DFT results

Crystal, Space group, Case, measured, Theory, Remark, Result
α-AuTi3, Pm-3m, "(111) surface, 9.3 Å film", -, PBE, -, work function 4.21 eV
CoNiSi2 (cobalt nickel silicide), "Pmn21, orthorhombic", -, -, PET-OMat-S (machine-learned potential), -, atomic volume 11.9 Å³ per atom
HfTiO4 (hafnium titanium oxide), "I41/a, tetragonal", -, -, PBE+U, doubtful: the cell and its end members may not have kept one structure, mixing enthalpy with respect to P42/nmc HfO2 and P42/nmc TiO2 -58.64 meV per atom
ScInAl2N4 (scandium indium aluminum nitride), "P3m1, trigonal", "neutral Sc vacancy defect, 32-atom host supercell", -, r2SCAN0, -, calculated ε(lowest unoccupied) − ε(highest occupied) 2.191 eV; total spin magnetic moment of the cell 1 μB; max. atomic spin moment ms 0.597 μB
AlN (aluminum nitride), -, 2D slab, -, r2SCAN, -, calculated energy band gap 3.47 eV
InSn intermetallic, "Pm-3m, cubic", -, -, revPBE+D3(BJ), doubtful, N(E) within ~0.4 eV of EF 0.418 states/eV per atom
CdZnSe2, P3m1, "(11-20) surface, 4.1 Å film", -, HSE06@PBE, -, ionization energy 6.62 eV
Ni3Sn, P63/mmc, -, volume = 12.89 Å³/atom (diffraction), LDA, -, atomic volume 12.1 Å³ per atom
Hf2TaC3, I4/mmm, "neutral Ta vacancy, 30-atom cell", -, PBE, -, mean radial shift ⟨Δr⟩ of the defect's first neighbours (negative if inward) 0.118 Å; largest displacement of a host atom 0.155 Å
Fe3Ge (iron germanide), "Pm-3m, cubic", "Ge-site As, x_As = 12.5%", -, PBEsol, -, N(E) within ~0.4 eV of EF 0.886 states/eV per atom; spin polarization ratio near the Fermi energy -47.34 %; total spin magnetic moment of the cell 50.53 μB; max. atomic spin moment ms 2.162 μB
GaSnTe2, P4/mmm, -, -, r2SCAN, -, unit-cell parameter a 4.355 Å; c-axis length 6.108 Å; calculated density 6.358 g/cc; average nearest-neighbor distance ⟨dNN⟩ 3.054 Å; closest atom–atom distance 3.054 Å
MoS3SeTa, "P3m1, trigonal", "Ta-site Bi, 1 out of 4", -, LDA+SOC, -, N(E) within ~0.4 eV of EF 0.209 states/eV per atom
GeSi5, "Imm2, orthorhombic", -, -, PBEsol, -, atomic volume 20.4 Å³ per atom
B4BrClLa2O8, "P1, triclinic", -, -, AM05, -, heat of formation -2.72 eV/atom
Ti2ReB2, P4/mbm, "Cr substituting for Re, 1 in 6", -, PBE, -, N(E) within ~0.4 eV of EF 0.330 states/eV per atom
hexagonal GaS, -, "2D slab, layer count 3", -, PBE+D3(BJ), -, conduction band minimum below the vacuum level 3.94 eV